With r²SCAN, we obtain for Sr3PbO4 (space group No. 160) a ΔEf of -2.54 eV/atom.
Calculations on PbSn9O20 (space group No. 10) with r²SCAN+rVV10 yield a ΔEf of -1.85 eV/atom.
Calculations on YTa3O6 (space group P6322) with r²SCAN yield a ΔEf of -2.96 eV/atom.
With r²SCAN+rVV10, we obtain for Mg2CdAs2 (space group No. 156) a ΔEf of -0.55 eV/atom.
With PBEsol, we obtain for ScCoBC (space group No. 129) a ΔEf of -0.50 eV/atom.
Calculations on Hf2Ti3GeO12 (space group No. 35) with r²SCAN yield a ΔEf of -3.18 eV/atom.
With r²SCAN+rVV10, we obtain for NdScTe6 (space group No. 59) a ΔEf of -0.99 eV/atom.
With r²SCAN+D4, we obtain for Y3N2F2 (space group No. 63) a ΔEf of -2.61 eV/atom.
Calculations on La4Ti3O12 (space group No. 159) with r²SCANh yield a ΔEf of -3.66 eV/atom.
Calculations on LiCaH3 (space group Pnma) with r²SCAN yield a ΔEf of -0.57 eV/atom.
With LDA, we obtain for Ac2AsI2 (space group R-3m) a ΔEf of -1.51 eV/atom.
Calculations on VPt3 (space group No. 194) with r²SCAN yield a ΔEf of -0.50 eV/atom. Measurements on VPt3 (I4/mmm) find a formation enthalpy of -110 kJ/mol, or -0.284 eV/atom (direct synthesis calorimetry at 1473 K).
With r²SCAN, we obtain for Zn2AuInTe4 (space group No. 31) a ΔEf of -0.42 eV/atom.
With r²SCAN+rVV10, we obtain for Ac5InTe4 (space group No. 87) a ΔEf of -1.56 eV/atom.
With r²SCAN, we obtain for GaAl6Sb7 (space group No. 146) a ΔEf of -0.26 eV/atom.
Calculations on Y2CuP2 (space group No. 194) with r²SCAN yield a ΔEf of -1.45 eV/atom.